{"formula": "SiGe", "sg": "I4̄m2, No. 119", "case": "neutral vacancy on the Ge sublattice (VGe) (next to 4 Ge), 30-atom cell", "xc": "SCAN", "calculated energy of the lowest unoccupied state relative to the highest occupied state [eV]": 0.000}
{"formula": "PtCdAl₄ (112̄0) surface", "sg": "R3̄m, No. 166", "case": "4.3 Å film", "xc": "PBEsol", "average nearest-neighbor distance [Å]": 2.527, "extent of the slab's atomic coordinates along the surface normal [Å]": 3.187, "minimum interatomic distance [Å]": 2.429}
{"formula": "Rh", "sg": "Fm-3m", "case": "(111) surface, 15.3 Å film", "xc": "PBE", "calculated energy gap [eV]": 0.0, "expt.": "bulk Rh (Fm-3m): band gap 0 eV (a metal, no gap)"}
{"formula": "TiMoS3Se", "sg": "P3m1", "case": "neutral Se-on-S antisite (site 2 of 3), 24-atom cell", "xc": "r²SCAN+D3(BJ)", "remark": "doubtful", "N(E) within ~0.4 eV of EF [states/eV per atom]": 0.262}
{"formula": "SnGeS3Se", "sg": "C2/m", "xc": "PBEsol", "energy of mixing ΔE_mix (reference states: Sn₂S₃Se and Ge₂S₃Se, both in space group R3̄m) [meV atom⁻¹]": 10.30}
{"formula": "LiRuIn₂ (110) surface", "sg": "Fm3̄m, No. 225", "case": "9.1 Å film", "xc": "PET-MAD-S 1.6 (machine-learned potential)", "γ_surf [J m-2]": 1.0}
{"formula": "BiSb₃", "sg": "R3m, No. 160", "xc": "PET-OMAD-S (machine-learned potential)", "heat of formation [eV per atom]": 0.0}
{"formula": "bcc Fe", "sg": "Im-3m", "case": "Mn substituting for Fe, 1 in 32", "xc": "PBEsol", "ΔE_sub [eV]": 0.2}
{"formula": "LaIrIn₅", "sg": "P4/mmm, No. 123", "case": "Pt replacing Ir (PtIr), 1 in 4", "xc": "PBE", "remark": "doubtful: it includes the strain energy of another functional's geometry", "ΔE_sub [eV]": -0.7}
{"formula": "W3S4Se2", "sg": "Cm", "case": "sheet, 2 layers", "xc": "r²SCAN+rVV10", "remark": "doubtful", "EA [eV]": 3.5}
{"formula": "Si₃GeC₄", "sg": "Pm3̄m, No. 221", "xc": "MACE-MPA-0 (machine-learned potential)", "GH [GPa]": 161.8, "polycrystalline Young's modulus (Hill) [GPa]": 372.2, "energy of mixing ΔE_mix (reference states: GeC and SiC, both in space group Fm3̄m) [meV atom⁻¹]": 36.40}
{"formula": "Sc₂GaAlN₄", "sg": "Cm, No. 8", "xc": "HSE06", "calculated energy gap [eV]": 2.2}